Calculated properties

Task: estimate the HSE06 result for O substituting for N (site 8 of 8) in InGaN2 (Cm) (1 in 16).
Answer: computed largest gap near EF 1.148 eV and computed energy separation between the highest filled and lowest empty states 0.000 eV
Measurements on In0.5Ga0.5N (alloy, wurtzite, P63mc) find a band gap of 1.75 eV (film, 295 K, optical absorption).

Task: estimate the HSE12 result for selenium-site tellurium in zincblende ZnSe (1 in every 16 substituted).
Answer: computed largest gap near EF 2.664 eV and computed energy separation between the highest filled and lowest empty states 2.664 eV
Experiment gives undoped ZnSe (cubic, F-43m) a band gap of 2.67 eV (300 K).

Task: estimate the HSE06 result for a neutral chromium antisite on the zinc site in Zn2CrAl3O8 (#166) (28-site supercell) (remark: doubtful).
Answer: computed largest gap near EF 1.507 eV and computed energy separation between the highest filled and lowest empty states 1.507 eV

Q: What does HSE06 give for ScAl2B3N6 (#8)?
A: The computed largest gap near EF is 4.330 eV and the computed energy separation between the highest filled and lowest empty states is 4.330 eV.